HSE06 run on Ba2AuSb in Fm-3m, neutral Sb vacancy, 32-atom cell finished: largest spin moment on one atom = 0.017 μB
r²SCAN run on PtPd in P-6m2, (11-20) surface plane, 6.8-Å-thick slab finished: work function = 4.82 eV
r²SCAN run on RbMnI3 in P-1 finished: largest spin moment on one atom = 4.483 μB
r²SCAN run on Au2PdSn in I-4m2, (100) surface plane, 4.1-Å-thick slab (remark: doubtful) finished: work function = 4.58 eV
rVV10 run on Nb2W2STe7 in P3m1, Sb substituting for S, 1 in 4 finished: substitution energy = 1.60 eV
r²SCAN run on KNa2ScBr6 in R3, neutral Na vacancy (site 2 of 2), 40-atom cell finished: net spin moment of the cell = 1 μB, largest spin moment on one atom = 0.110 μB
MS-PBEl run on TiTaWAl in P4mm, (110) surface plane, 11.5-Å-thick slab (remark: doubtful: it includes the strain energy of another functional's geometry) finished: surface energy = 2.40 J/m2
r2SCAN+rVV10 run on TiTaWRu in P4mm, Mn-on-Ti substitution (Mn_Ti), on 1 of 8 sublattice sites finished: density of states within about 0.4 eV of the Fermi level = 0.573 states/eV per atom, spin polarisation near the Fermi level = 8.83 %, net spin moment of the cell = 2.406 μB, largest spin moment on one atom = 3.185 μB
r²SCAN run on ordered PbS0.5Se0.25Te0.25 in C2, neutral interstitial Pb (Pb_i), 32-site supercell, all Δμ = 0 relative to the elemental phases finished: formation energy = 1.93 eV
PBE0 run on RuAl2 in Fddd, Te-on-Ru substitution (Te_Ru), on 1 of 8 sublattice sites finished: theoretical widest gap near the Fermi level = 1.002 eV, theoretical gap between filled and empty levels = 1.002 eV [measured: undoped RuAl2 (Fddd): band gap 0.3 eV (polycrystal, 95% dense, Arrhenius fit of resistivity above 500 K)]
HISS run on Hf4In2BN in P-3m1, (10-10) surface plane, 11.5-Å-thick slab finished: theoretical band gap = 0.00 eV
r²SCAN run on ordered Mg0.5Cd0.5S0.75Te0.25 in Cmmm, neutral Cd-on-Mg antisite defect (Cd_Mg), 32-site supercell, all Δμ = 0 relative to the elemental phases finished: formation energy = 1.59 eV
r²SCAN run on Fr5HF4 in I4/m, (100) surface, 9.7 Å film finished: surface energy = 0.19 J/m2
r²SCAN run on KZn4P3 in R-3m, As-on-P substitution (As_P) (6-fold site), on 1 of 12 sublattice sites finished: lattice constant a = 4.026 Å, lattice constant c = 34.34 Å, mean distance from the doped site to its 6 nearest neighbours = 2.594 Å, change in volume per atom = 0.837 %
PBEsol run on Ta2Mo in I4/mmm, (110) surface plane, 9.1-Å-thick slab finished: work function = 4.72 eV
PBEsol run on AgSnSiSe4 in C2 finished: volume = 27.9 Å³/atom
PBEsol+SOC run on MgMnRhPt in F-43m, (110) surface plane, 4.3-Å-thick slab finished: magnetic moment = 1.00 μB/atom
PBEsol run on PbO2 in I4/m, (100) surface, 11.2 Å film finished: electron affinity = 7.13 eV
r²SCAN run on Mg3RhCu2 in P-3m1, (10-10) surface, 15.2 Å film finished: density of states within about 0.2 eV of the Fermi level = 0.381 states/eV per atom
BEEF-vdW run on MnCuGa in P63/mmc, Au-on-Cu substitution (Au_Cu), on 1 of 12 sublattice sites finished: density of states within about 0.4 eV of the Fermi level = 0.563 states/eV per atom, spin polarisation near the Fermi level = -32.73 %, net spin moment of the cell = 35.42 μB, largest spin moment on one atom = 3.027 μB
PBEsol run on La4Cu3Bi8 in P-4m2, neutral Cu vacancy (site 2 of 3), 30-atom cell, from the pure elements finished: formation energy = -0.05 eV
r²SCAN run on CuIrS2 in P2/m, (100) surface plane, 17.7-Å-thick slab finished: ionization potential = 3.89 eV
SevenNet-0 (machine-learned potential) run on BaRhIrSn2 in P4/nmm finished: volume = 24.2 Å³/atom
r²SCAN run on cubic double perovskite strontium aluminum niobate, Mo-on-Al substitution (Mo_Al), on 1 of 4 sublattice sites finished: lattice constant a = 7.857 Å, mean distance from the doped site to its 6 nearest neighbours = 2.013 Å, change in volume per atom = 2.704 %
r²SCAN run on ordered Cu2CdSiTe1.5S2.5 in Pm finished: hole mass (harmonic mean over directions) = 0.478 m_e, energy of mixing from Cu2CdSiS4 and Cu2CdSiTe4 in the Pmn21 structure = 56.04 meV/atom
r²SCAN run on Nb2MoN3 in P-6m2, neutral Mo-on-Nb antisite (site 2 of 3), 48-atom cell finished: mean outward shift of the defect site's first shell of neighbours = -0.023 Å, largest shift of a host atom = 0.024 Å
PBEsol run on Ti2WRu in P4/mmm finished: volume = 14.8 Å³/atom
PET-OMat-S+D3(BJ) (machine-learned potential) run on ZrSn4S4Se6 in P3m1, neutral Se-site vacancy (V_Se) (site 5 of 6), 45-site supercell, all Δμ = 0 relative to the elemental phases finished: formation energy = 2.70 eV
OFR2 run on In2GaAs3 in Pm, Sn substituting for As (site 3 of 6), 1 in 12 (remark: doubtful: it includes the strain energy of another functional's geometry) finished: substitution energy = 1.47 eV
PBEsol run on KAl2NbO6 in C2/c, (001) surface plane, 8.5-Å-thick slab finished: electron affinity = 3.23 eV
evGW0@r2SCAN run on Ga2TeS in P63mc, sheet, 2 layers finished: theoretical band gap = 1.84 eV
PET-OMAD-S (machine-learned potential) run on Ta2Ti2Cu3 in P3m1 finished: transverse speed of sound in a polycrystal = 2.568 km/s, elastic Debye temperature = 351.3 K